Within DFT-PBE, Ti₂CaBaO₆ (P4mm) (remark: without LO-TO splitting) is found to have a maximum zone-center phonon frequency (no LO-TO splitting) of 736 cm⁻¹.

Within PET-OMat-S (machine-learned potential), AlGa₆Sb₃As₄ (R3m) (remark: without LO-TO splitting) is found to have a maximum zone-center phonon frequency (no LO-TO splitting) of 348 cm⁻¹.

Pb4C3Ge (Amm2) was studied in PET-MAD-S 1.6 (machine-learned potential) (remark: without LO-TO splitting), where its maximum zone-center phonon frequency (no LO-TO splitting) equals 462 cm⁻¹.

Within DFT-PBE, OsCa₂H₆ (Fm3̄m) (-1% isotropic strain within the (110) plane) (remark: without LO-TO splitting) is found to have a maximum zone-center phonon frequency (no LO-TO splitting) of 1924 cm⁻¹.

Within PBE+D3(BJ), 2H-tin disulfide (P3̄m1) (sheared by +3.6% between the [11̄00] and [0001] axes) (remark: without LO-TO splitting) is found to have a maximum zone-center phonon frequency (no LO-TO splitting) of 335 cm⁻¹. When unstrained SnS2 (P-3m1) is measured, the highest zone-centre phonon is 339 cm⁻¹ (single crystal, room-temperature far-infrared reflectivity).

beta-silicon nitride (under uniaxial strain of -3% in the [11̄00] direction) was studied in DFT-r2SCAN (remark: without LO-TO splitting), where its maximum zone-center phonon frequency (no LO-TO splitting) equals 1084 cm⁻¹. Experiment gives unstrained Si3N4 (P63/m) a highest zone-centre phonon of 1047 cm⁻¹ (Raman).

Within EAM (force field), Fe2PtNi (I4/mmm) (remark: without LO-TO splitting) is found to have a maximum zone-center phonon frequency (no LO-TO splitting) of 269 cm⁻¹.

Within DFT-PBEsol, GaInTl₂Se₄ (I4̄2m) (remark: without LO-TO splitting) is found to have a maximum zone-center phonon frequency (no LO-TO splitting) of 253 cm⁻¹.

rhombohedral tungsten disulfide (+2% isotropic strain within the (101̄0) plane) was studied in PBE+D3(BJ) (remark: without LO-TO splitting), where its maximum zone-center phonon frequency (no LO-TO splitting) equals 427 cm⁻¹. In experiments on unstrained WS2 (P63/mmc), the highest zone-centre phonon is 438.3 cm⁻¹ (powder, 300 K, infrared reflectance).

Within PBE+D3(BJ), TiSSe (P3m1) (remark: without LO-TO splitting) is found to have a maximum zone-center phonon frequency (no LO-TO splitting) of 358 cm⁻¹.

Within DFT-PBEsol, a nanosheet of As₂Sb₂SeS₃Te₂ (remark: without LO-TO splitting) is found to have a maximum zone-center phonon frequency (no LO-TO splitting) of 305 cm⁻¹.

Within MACE-MPA-0 (machine-learned potential), Ti2Nb5 (C2/m) (remark: without LO-TO splitting) is found to have a maximum zone-center phonon frequency (no LO-TO splitting) of 173 cm⁻¹.